With SevenNet-l3i5 (machine-learned potential), we obtain for antifluorite lithium oxide (+3.6% (001) biaxial strain, out-of-plane dimension fixed) (remark: without LO-TO splitting) a highest phonon wavenumber at q = 0 (without LO–TO splitting) of 491 cm⁻¹. In the lab, unstrained Li2O (antifluorite, Fm-3m) shows a highest zone-centre phonon of 520 cm⁻¹ (powder, Raman spectroscopy).
With DFT-r2SCAN, we obtain for Pt3Hg [Pm-3m, No. 221] (-0.8% (111) biaxial strain) a volume per atom of 16.4 Å^3/atom.
Calculations on ordered Ge0.2Si0.8C [I-4, No. 82] with DFT-PBE (remark: doubtful: it includes the strain energy of another functional's geometry) yield a formation enthalpy of -0.11 eV/atom.
With DFT-PBE, we obtain for AsTaO4 [Pnna] a volume per atom of 13.8 Å^3/atom.